First-principles data

Fr2ThI6(10-10) (No. 164), 21.8 Å thick film by HISS -> conduction band minimum below the vacuum level 2.1 eV
Ac2SiBr2, 2D form by N12 -> conduction band minimum below the vacuum level 4.0 eV
Pd2Se3 (No. 63), 2D form, number of layers: 2 by HSEsol -> conduction band minimum below the vacuum level 4.4 eV
SnPtO4, 2D form by SCAN -> conduction band minimum below the vacuum level 5.1 eV
SrTe(10-10) (No. 194), 11.9 Å thick film by PBEsol+D3(BJ) -> conduction band minimum below the vacuum level 3.3 eV; vs experiment: SrTe (Fm-3m): electron affinity 2.4 eV (temperature dependence of conductivity and thermionic emission)
BaLaAgS3(010) (No. 11), 4.2 Å thick film by PBEsol -> conduction band minimum below the vacuum level 2.0 eV
CdHg4STe4(010) (No. 44), 11.3 Å thick film by r2SCAN -> conduction band minimum below the vacuum level 4.3 eV
Sc2Se3(010) (No. 11), 3.8 Å thick film by mBEEF -> conduction band minimum below the vacuum level 4.3 eV
Ca2ZrO4(100) (No. 55), 14.2 Å thick film by HSE06 -> conduction band minimum below the vacuum level 2.9 eV
MgS(10-10) (No. 186), 10.4 Å thick film by r2SCAN -> conduction band minimum below the vacuum level 3.6 eV
Zn2SnGeAs4 (I-4), (100) surface, 14.4 Å film by BEEF-vdW -> conduction band minimum below the vacuum level 4.7 eV
WMoSSe3 (No. 26), 2D form, number of layers: 3 by r²SCAN+D3(BJ) (remark: doubtful) -> conduction band minimum below the vacuum level 4.6 eV